Computed values

Within DFT-HSE06, 4H-SiC (space group P63mc) (-0.5% biaxial strain in the (10-10) plane) is found to have a computed energy band gap of 3.15 eV. Experimentally, unstrained SiC (4H, P63mc) has a band gap of 3.2 eV (scanning tunnelling spectroscopy).

Within DFT-r2SCAN, Au3CoNi2O6 (space group C2/m) (remark: not the ground state) is found to have a computed energy band gap of 0.00 eV.

NaLi$_{5}$Cl$_{3}$Br$_{3}$ (space group #1) was studied in BEEF-vdW, where its computed energy band gap equals 5.10 eV.

Within HSE06+D3(BJ), Hf$_{3}$Zr$_{2}$S$_{6}$Se$_{4}$ (space group #156) (at a pressure of 1 GPa) is found to have a computed energy band gap of 0.67 eV.

Si$_{3}$As$_{4}$ (space group #215) was studied in DFT-HSE06, where its computed energy band gap equals 0.97 eV.

GaIn$_{2}$BP$_{4}$ (space group #6) was studied in MGGAC, where its computed energy band gap equals 1.14 eV.

Within r2SCAN0, In$_{6}$NP$_{4}$As (space group #146) is found to have a computed energy band gap of 1.36 eV.

As$_{4}$Se$_{5}$ (space group #11) (at a pressure of 3 GPa) was studied in r2SCAN50, where its computed energy band gap equals 3.51 eV.